Computed values

CdZn<sub>2</sub>SSe<sub>2</sub> (Cm), -1% [100] uniaxial strain
functional: PET-OMat-S (machine-learned potential)
V/N: 24.2 Å³/atom

Hf<sub>2</sub>ZrV<sub>2</sub>O<sub>10</sub> (R3m)
functional: GGA-PBEsol
V/N: 9.9 Å³/atom

BaAgAs (P6<sub>3</sub>/mmc), -1.5% [0001] uniaxial strain
functional: GGA-PBE
V/N: 28.2 Å³/atom
experimental value: unstrained BaAgAs (P63/mmc): volume 27.32 Å³/atom (diffraction)

1T-PtS<sub>2</sub> (P-3m1)
functional: GFN1-xTB (tight binding)
remark: doubtful: it relaxed to a cell whose proportions differ from the given one's by over 8%
V/N: 16.1 Å³/atom
experimental value: volume 18.26 Å³/atom (diffraction)

hcp Sn (P6<sub>3</sub>/mmc), at 3 GPa
functional: WC
V/N: 25.0 Å³/atom
experimental value: Sn (I41/amd) at ambient pressure: volume 27.06 Å³/atom (298 K, diffraction)

MgO (P4<sub>2</sub>/mnm)
functional: rigid-ion Morse (force field)
V/N: 12.6 Å³/atom
experimental value: MgO (Fm-3m): volume 9.34 Å³/atom (diffraction)

ZrMoCoSi<sub>2</sub> (I-4m2), ε<sub>biax</sub> = -0.5% in the (001) plane
functional: MACE-MPA-0 (machine-learned potential)
V/N: 15.2 Å³/atom

PtNi3Si4 (R3)
functional: PET-OMat-S (machine-learned potential)
V/N: 12.3 Å³/atom